Crystal & Space group & Case & Theory & Result & experimental value \\
\hline
cobalt metal & - & slab cut parallel to the (111) plane, ~8 Å thick, outermost Co replaced by Ag & GGA-PBE & density of states within about 0.2 eV of the Fermi level 0.432 states/eV per atom; spin polarisation near the Fermi level -31.38 %; largest spin moment on one atom 1.676 μB & - \\
beta-iron monoboride & - & - & GGA-PBE & lattice constant a 5.410 Å; lattice constant b 2.946 Å; lattice constant c 3.995 Å; density 6.953 g/cm³; mean distance to the nearest neighbour 1.965 Å; shortest distance between two atoms 1.792 Å & a = 5.502, b = 2.948, c = 4.06 Å (300 K, diffraction, on the paper's own axes), density 6.75 g/cm³ \\
Mg$_5$S$_4$Te & R-3m & - & MACE-MPA-0 (machine-learned potential) & shear modulus (Hill average) 38.46 GPa; Young's modulus (Hill average) 96.28 GPa; elastic constant C11 112.2 GPa; elastic constant C12 40.58 GPa; elastic constant C13 37.47 GPa; elastic constant C33 126.9 GPa & - \\
B2 MgLu & - & neutral missing lutetium atom, 32-atom simulation cell & r²SCAN & density of states within about 0.4 eV of the Fermi level 0.858 states/eV per atom & - \\
Fe$_4$STe$_3$ & Fmm2 & - & LDA & density of states within about 0.4 eV of the Fermi level 0.969 states/eV per atom; spin polarisation near the Fermi level -14.24 %; largest spin moment on one atom 1.595 μB & - \\
NiAs-type CrTe & P63/mmc & - & GGA-PBE & net moment 1.75 μB per atom & saturation moment per atom 1.25 μB \\
m-lithium zirconium oxide & - & - & HSE06@PBE & calculated band gap 5.84 eV & smallest direct gap 5.5 eV (powder, UV-vis diffuse reflectance) \\
HfZrGe4Si2O16 & C2/m & - & GGA-PBEsol & hole mass (harmonic mean over directions) 1.670 m_e; energy of mixing from HfGe2SiO8 and ZrGe2SiO8 in the P2/m structure 0.226 meV/atom & - \\
Ni$_2$Au$_3$Al$_3$ & P4mm & (110) surface plane, 11.5 Å slab & GGA-PBEsol & work function 4.73 eV & - \\
CdInAlO4 & Imma & - & r²SCAN & lattice constant a 6.009 Å; lattice constant b 6.369 Å; lattice constant c 8.889 Å; density 6.213 g/cm³; mean distance to the nearest neighbour 2.004 Å; mean distance from Cd to its 4 nearest neighbours 2.183 Å & - \\
tungstia & P4/mmm & neutral tungsten self-interstitial, (001)-oriented, in-plane biaxial strain of -0.5%, supercell size 32 atoms & GGA-PBEsol & calculated widest gap near the Fermi level 0.971 eV; calculated gap between filled and empty levels 0.000 eV & undoped WO3 (P21/c): band gap 2.7 eV \\
InGaS$_2$ & P-3m1 & 2D sheet, 3-layer-thick film & HSE06@PBE & calculated smallest direct gap 2.213 eV & - \\